Simulation summary

AlAuTe2 [I-42d, No. 122]
functional: HSE06+D3
atomic volume: 28.6 A^3/atom

Ge5Ti6 [Ibam, No. 72]
functional: r²SCAN
E_f: -0.71 eV per atom
lab value: formation enthalpy -772 kJ/mol (give or take 0.052, by the third law with an estimated entropy, at 298 K, by Knudsen effusion mass spectrometry)

cubic perovskite CsF3Mg
functional: r²SCAN
E_f: -3.46 eV per atom

TlNb3O8 [Immm], (010) surface, against: water
functional: HSE06, as a correction to r2SCAN
HSE06-calculated ionization energy (IE): 6.40 eV
electron affinity χ calculated with HSE06: 3.09 eV

CuNi2SeSi5Y3 [Pmmn, No. 59]
functional: r²SCAN
shear modulus: 59 GPa
elastic modulus (E): 149 GPa

BiCs4NbO3Rb [Cmc21, No. 36]
functional: r2SCAN+rVV10
net magnetic moment μ: 0.00 μ_B/atom

B4Be2Ir6NaSr2 [Fddd, No. 70]
functional: r²SCAN
theoretical bandgap energy: 0.00 eV

Al2CoRu2Ti [P3m1, No. 156]
functional: r²SCAN
current spin polarization P (majority minus minority): 0.00 %
smallest unscreened plasma frequency for any polarisation direction: 3.10 eV
maximum directional plasma frequency ωp,max: 3.74 eV
ρλ figure of merit: 17.0 10⁻¹⁶ Ω m²
ρλ along the best axis: 15.4 10⁻¹⁶ Ω m²
resistivity–mean free path product along the least favorable axis: 21.4 10⁻¹⁶ Ω m²

CaNi5Pt42 [P-6m2, No. 187], (0001)-oriented surface
functional: r²SCAN
adsorption energy of intact H2O (r²SCAN): -0.87 eV

MnO14TiV4 [P-3, No. 147]
functional: r2SCAN+U
theoretical bandgap energy: 2.44 eV

Ni2O8PbV2 [R-3, No. 148]
functional: r2SCAN+U
net magnetic moment μ: 0.00 μ_B/atom

CoGeMn [Pnma, No. 62], neutral vacant Co site
functional: r²SCAN
ΔM_tot per vacancy: -0.46 μ_B